Simulation summary

With DFT (LDA), we obtain for As1 Ga1 In1 P1 (Pmm2, #25) (under biaxial strain of +1.5% in the (001) plane) a computed smallest direct gap of 0.264 eV. As measured, Sc2O3 (Ia-3) has a band gap of 6.0 eV (approximate). With PBE0, we obtain for scandia (P3̄m1, #164) a computed smallest direct gap of 6.449 eV. As measured, LiZnAs (F-43m) has a band gap of 1.51 eV. With GW (G0W0 from LDA), we obtain for Nowotny–Juza lithium zinc arsenide a computed smallest direct gap of 1.220 eV. Experiment gives Ba2ScTaO6 (Fm-3m) a band gap of 4.66 eV (powder, diffuse reflectance). With DFT-HSE06, we obtain for Ba2ScTaO6 (P4/mmm) a computed smallest direct gap of 2.616 eV. With DFT-r2SCAN, we obtain for O1 Sr2 Te1 (R3̄m, #166) a computed smallest direct gap of 1.565 eV. In experiments on unstrained TlBiS2 (R-3m), the band gap is 0.4 eV. With HSE06@PBE, we obtain for thallium bismuth sulfide (R3̄m, #166) (ε_biax = +1.5% in the (0001) plane, all other strains zero) a computed smallest direct gap of 0.950 eV. Calculations on an ultrathin sheet of tungsten diselenide (at the lattice parameters of WS₂) with PBE0@PBE yield a computed smallest direct gap of 3.431 eV. Experimentally, LiInS2 (Pna21) has a band gap of 3.56 eV (298 K). Calculations on lithium thioindate (Pmmm, #47) with HSE06@PBE (remark: doubtful: the step to a band edge, which was taken from another method's bands, may not hold here) yield a computed smallest direct gap of 0.958 eV. As measured, unstrained Si3N4 (c (cubic), Fd-3m) has a band gap of 4.8 eV. Calculations on gamma-silicon nitride (under biaxial strain of +1.6% in the (001) plane) with GFN1-xTB (tight binding) yield a computed smallest direct gap of 4.255 eV. With DFT-r2SCAN, we obtain for Cd2 Hg2 S1 Se1 Te2 (Pmm2, #25) (under biaxial strain of -2.25% in the (010) plane) (remark: doubtful: the gap is so narrow that the bands may be crossed or inverted) a computed smallest direct gap of 0.060 eV. Calculations on AlInGa2O6 (P-3m1) (+1% biaxial strain in the (0001) plane) with DFT-PBEsol yield a computed smallest direct gap of 2.129 eV. Experimentally, LiCl (Fm-3m) has a band gap of 9.5 eV (NaCl structure, approximate value). Calculations on rock-salt lithium chloride (Fm3̄m, #225) with PBE0 yield a computed smallest direct gap of 8.737 eV.